Calculations on rock-salt sodium bromide in Fm-3m, no. 225 (biaxially strained by +1.5% in the (001) plane) with PET-OMat-S (machine-learned potential) yield a volume of 28.1 Å³/atom. As measured, unstrained NaBr (Fm-3m) has a volume of 26.65 Å³/atom (305 K, diffraction).
With rev-vdW-DF2, we obtain for Sn2SSe in Pmn21, no. 31 (biaxially strained by -3% in the (010) plane) a volume of 24.9 Å³/atom.
Calculations on ilmenite-type zinc metagermanate with PET-MAD-S 1.6 (machine-learned potential) yield a volume of 9.9 Å³/atom.
With SevenNet-0 (machine-learned potential), we obtain for Sc2BiAlO6 (scandium bismuth aluminum oxide) in P-6m2, no. 187 a volume of 13.2 Å³/atom.
Calculations on Na3TaS4 in I-43m with r²SCAN yield a volume of 22.8 Å³/atom.
Calculations on Hf2ZrMoN4 in P4mm with PBEsol yield a volume of 11.1 Å³/atom.
Calculations on MgTaO3 (magnesium tantalum oxide) in Pm-3m, no. 221 with r²SCAN yield a volume of 12.5 Å³/atom.
With LDA, we obtain for ZrSSe in P-6m2 a volume of 22.2 Å³/atom.